- K2TeS3 in Cc, #9: DFT-r2SCAN (remark: doubtful) electron band mass 1.15 mₑ
- AgIn5S8 in P-42m, #111: DFT-PBEsol electron band mass 0.15 mₑ [observed: AgIn5S8 (alloy, Fd-3m): electron mass 0.2 m_e (fit to temperature-dependent Hall data)]
- Mg2AlGa3O8 in R-3m, #166: v2-sregTM electron band mass 0.31 mₑ
- BaSiP2O8 in C2/m, #12: BEEF-vdW electron band mass 0.51 mₑ
- CaMg2Sb2 in P-3m1, #164, (0001) biaxial strain, ε = +3%: DFT (LDA) electron band mass 0.29 mₑ
- Cs3RbSe2 in P-4m2, #115: PBEsol+D3(BJ) electron band mass 0.32 mₑ
- HfPd2O6 in P-31m: vdW-DF-cx electron band mass 0.51 mₑ
- SnGeSiO6 in P312, #149: DFT-HSE06 electron band mass 0.29 mₑ
- KIrS2 in P-3m1: DFT-r2SCAN electron band mass 0.46 mₑ
- FrOsF6 in R-3, #148: DFT-r2SCAN (remark: doubtful) electron band mass 6.54 mₑ
- AlVO4 in Fd-3m, #227: r2SCAN+D3(BJ)-ATM electron band mass 2.85 mₑ
- Ba3MgO4 in Pm-3m, #221: DFT-r2SCAN electron band mass 0.29 mₑ
- LiMgBi in R-3m, #166: DFT-r2SCAN (remark: doubtful) electron band mass 0.09 mₑ
- NaPt2Se3 in R-3m: DFT-HSE06 electron band mass 0.32 mₑ
- Na6In2As3P in Cm: r2SCAN+D4 electron band mass 0.12 mₑ
- Na3IF2 in P-3m1, #164: DFT (LDA) electron band mass 0.42 mₑ
- Cu2CdHfSe2Te2 in Fmm2, #42: DFT-PBEsol electron band mass 0.58 mₑ
- AlGaPSb in Pmc21, #26: DFT (LDA) (remark: doubtful: the gap is so narrow that the bands may be inverted) electron band mass 0.14 mₑ
- Zn2HfTiN4 in P2/m: LDA (VWN) electron band mass 0.68 mₑ
- KInH2F4 in I422, #97: mBJ electron band mass 1.15 mₑ
- LuAlSi2O7 in C2, #5: BLYP electron band mass 0.46 mₑ
- LaGaOSe2 in Pbcm, #57: BEEF-vdW electron band mass 1.41 mₑ
- InGa4P2As3 in R3m, #160: DFT-r2SCAN electron band mass 0.07 mₑ
- ScVO4 in Cmcm, #63: DFT-PBEsol electron band mass 1.07 mₑ